At the PBEsol level, SrFe2PAs (space group I4mm) shows a C<sub>33</sub> of 82.59 GPa, a C<sub>44</sub> of 57.59 GPa, an isotropic Poisson ratio (VRH) of 0.246, a longitudinal wave velocity of the polycrystalline aggregate of 5.194 km/s, a speed of sound (shear waves, polycrystal) of 3.013 km/s and a Debye temperature from elastic constants of 390.1 K.
At the GAM level, ScRbGeCl6 (space group P312, trigonal) shows a C<sub>33</sub> of 14.63 GPa, a C<sub>44</sub> of 7.51 GPa, an isotropic Poisson ratio (VRH) of 0.348, a longitudinal wave velocity of the polycrystalline aggregate of 3.167 km/s, a speed of sound (shear waves, polycrystal) of 1.531 km/s and a Debye temperature from elastic constants of 161.4 K.
According to PBEsol, BaLa<sub>2</sub>Zn<sub>3</sub> (space group P4/mmm) has a C<sub>33</sub> of 65.01 GPa, a C<sub>44</sub> of 29.88 GPa, a direction-averaged ω<sub>p</sub> of 3.944 eV, an ω<sub>p</sub> (basal plane) of 4.026 eV, an ω<sub>p</sub> ∥ c of 3.773 eV and a ρ<sub>0λ</sub> averaged over transport directions of 16.61 10⁻¹⁶ Ω m².
At the PBEsol level, CdY<sub>2</sub>ScC (space group P4/mmm) shows a C<sub>33</sub> of 184.2 GPa, a C<sub>44</sub> of 54.90 GPa, an isotropic Poisson ratio (VRH) of 0.218, a longitudinal wave velocity of the polycrystalline aggregate of 5.508 km/s, a speed of sound (shear waves, polycrystal) of 3.309 km/s and a Debye temperature from elastic constants of 391.9 K.
Experiment gives AgInSe2 (I-42d) a longitudinal speed of sound of 3.3 km/s (by ultrasonic resonance interference, on a polycrystal). Experiment gives AgInSe2 (chalcopyrite, I-42d) a Debye temperature of 138 K (single crystal). Experiment gives AgInSe2 (tetragonal chalcopyrite, I-42d) a transverse speed of sound of 1.515 km/s (ceramic, ultrasonic resonance interference). At the PBEsol level, AgInSe<sub>2</sub> (space group P3m1) shows a C<sub>33</sub> of 74.14 GPa, a C<sub>44</sub> of 8.48 GPa, an isotropic Poisson ratio (VRH) of 0.408, a longitudinal wave velocity of the polycrystalline aggregate of 3.340 km/s, a speed of sound (shear waves, polycrystal) of 1.319 km/s and a Debye temperature from elastic constants of 147.3 K.
According to PBEsol, SrCaCu<sub>2</sub>As<sub>2</sub> (space group P-3m1) has a C<sub>33</sub> of 84.91 GPa, a C<sub>44</sub> of 39.74 GPa, an isotropic Poisson ratio (VRH) of 0.221, a longitudinal wave velocity of the polycrystalline aggregate of 4.870 km/s, a speed of sound (shear waves, polycrystal) of 2.915 km/s and a Debye temperature from elastic constants of 351.3 K.
At the PBEsol level, ReAlSn (space group I4mm) shows a C<sub>33</sub> of 305.4 GPa, a C<sub>44</sub> of 152.5 GPa, an isotropic Poisson ratio (VRH) of 0.217, a longitudinal wave velocity of the polycrystalline aggregate of 5.529 km/s, a speed of sound (shear waves, polycrystal) of 3.326 km/s and a Debye temperature from elastic constants of 432.3 K.
At the PBEsol level, Zn<sub>2</sub>SbBr (space group P-4m2) shows a C<sub>33</sub> of 33.63 GPa, a C<sub>44</sub> of 18.74 GPa, an isotropic Poisson ratio (VRH) of 0.291, a longitudinal wave velocity of the polycrystalline aggregate of 3.372 km/s, a speed of sound (shear waves, polycrystal) of 1.832 km/s and a Debye temperature from elastic constants of 201.4 K.